Bi24TcAs7S48 (P1) | r2SCAN+rVV10 (remark: the magnetic order is undecided) | largest atomic moment: 1.21 μB | magnetisation: 0.01 T | lead of parallel spins over the best other order: -1 meV per magnetic atom
Nd4CuTe3 (Cmmm) | DFT-r2SCAN (remark: 4f moments left out; the magnetic order is undecided) | largest atomic moment: 0.05 μB | magnetisation: 0.03 T | size of the spin polarisation at Fermi level: 22 %
RbFeMo2O8 (P-3m1) | r2SCAN+U (remark: the magnetic order is undecided) | largest atomic moment: 4.05 μB | magnetisation: 0.00 T | lead of parallel spins over the best other order: 0.0 meV per magnetic atom; vs experiment: RbFeMo2O8 (P-3): ordered moment = 3.9 μB (for Fe, 2 K, neutron diffraction)
V15GeP64 (C2) | DFT-r2SCAN (remark: the magnetic order is undecided) | largest atomic moment: 1.71 μB | magnetisation: 0.01 T
Sr23MgNb4O32 (Cm) | DFT-r2SCAN | largest atomic moment: 0.42 μB | magnetisation: 0.00 T | lead of parallel spins over the best other order: -9 meV per magnetic atom
Sr3NbO6 (P2_1/c) | DFT-r2SCAN (remark: the magnetic order is undecided) | largest atomic moment: 0.24 μB | magnetisation: 0.08 T | size of the spin polarisation at Fermi level: 99 % | lead of parallel spins over the best other order: 2 meV per magnetic atom
Cu4Hg8PtGa3S16 (I-4) | DFT-r2SCAN | largest atomic moment: 0.70 μB | magnetisation: 0.00 T | lead of parallel spins over the best other order: -67 meV per magnetic atom
HfIn31Sn16S16 (P2) | r2SCAN+rVV10 (remark: the magnetic order is undecided) | largest atomic moment: 0.26 μB | magnetisation: 0.00 T | size of the spin polarisation at Fermi level: 0.00 % | lead of parallel spins over the best other order: -2 meV per magnetic atom
Cu5FeO8 (P-1) | r2SCAN+U | largest atomic moment: 3.88 μB | magnetisation: 0.37 T | size of the spin polarisation at Fermi level: 28 % | lead of parallel spins over the best other order: 7 meV per magnetic atom
Y4Te2Se (R-3m) | DFT-r2SCAN (remark: the magnetic order is undecided) | largest atomic moment: 0.25 μB | magnetisation: 0.08 T | size of the spin polarisation at Fermi level: 46 % | lead of parallel spins over the best other order: 1 meV per magnetic atom
Mn3Zn5 (Cmmm) | DFT-r2SCAN (remark: the magnetic order is undecided) | largest atomic moment: 3.75 μB | magnetisation: 0.38 T | size of the spin polarisation at Fermi level: 13 % | lead of parallel spins over the best other order: -3 meV per magnetic atom
CrTaO4 (I41md) | r2SCAN+U | largest atomic moment: 2.44 μB | magnetisation: 0.00 T | lead of parallel spins over the best other order: -1 meV per magnetic atom
FeNbSe3 (P2_1/m) | r2SCAN+rVV10 | largest atomic moment: 2.81 μB | magnetisation: 0.00 T | size of the spin polarisation at Fermi level: 0.00 % | lead of parallel spins over the best other order: -157 meV per magnetic atom
ordered Ba0.25Sr0.75CaCoP2O8 (P1) | r2SCAN+U | largest atomic moment: 2.59 μB | magnetisation: 0.00 T | lead of parallel spins over the best other order: -2 meV per magnetic atom
Ti6ZnGa (Pm-3) | DFT-r2SCAN (remark: the magnetic order is undecided) | largest atomic moment: 0.36 μB | magnetisation: 0.00 T | size of the spin polarisation at Fermi level: 0.00 % | lead of parallel spins over the best other order: -3 meV per magnetic atom
Li2CuCo2O6 (C2/m) | DFT-r2SCAN (remark: the magnetic order is undecided) | largest atomic moment: 0.96 μB | magnetisation: 0.00 T | size of the spin polarisation at Fermi level: 0.00 % | lead of parallel spins over the best other order: -2 meV per magnetic atom